{"compound": "TaV2Nb3N6", "space_group": "P-62m", "method": "PET-OMAD-S (machine-learned potential)", "lowest optical phonon frequency at Γ (imaginary shown as negative) [cm^-1]": 189.7}
{"compound": "Zr2Zn(100) surface", "space_group": "I4/mmm", "system": "4.9 Å thick film", "method": "DFT (LDA)", "remark": "doubtful: it includes the strain energy of another functional's geometry", "surface formation energy [J m-2]": 1.9}
{"compound": "MnP-type CrP", "method": "DFT-PBE", "remark": "doubtful: it includes the strain energy of another functional's geometry", "E_form [eV atom⁻¹]": -0.5, "lab value": "formation enthalpy = -124 kJ/mol, or -0.643 eV per atom (give or take 0.044, at 298 K, by chemical transport)"}
{"compound": "ZnSiN2(11-20) surface", "space_group": "P3m1", "system": "7.7 Å thick film", "method": "DFT-PBE", "surface formation energy [J m-2]": 1.0}
{"compound": "Al3Ga3As4Bi2", "space_group": "Cm", "system": "neutral arsenic interstitial, 48-atom host supercell, chemical potentials taken from the elemental phases", "method": "r2SCAN+rVV10", "remark": "doubtful: it includes the strain energy of another functional's geometry", "formation energy [eV]": 2.3}
{"compound": "rock-salt MgSe(110) surface", "space_group": "Fm-3m", "system": "11.7 Å thick film", "method": "vdW-DF", "calculated minimum vertical band gap [eV]": 1.158, "lab value": "bulk MgSe (zincblende, F-43m): band gap = 4.0 eV"}
{"compound": "Cd2PCl(11-20) surface", "space_group": "P3m1", "system": "6.5 Å thick film", "method": "PBE+D3(BJ)", "valence band maximum below the vacuum level [eV]": 5.4}
{"compound": "Ga2SeS", "space_group": "P-6m2", "system": "neutral selenium antisite on the sulfur site, 72 atoms/cell", "method": "PBE0", "calculated widest gap in the density of states around EF [eV]": 2.635, "calculated energy separation between the highest filled and lowest empty states [eV]": 2.635}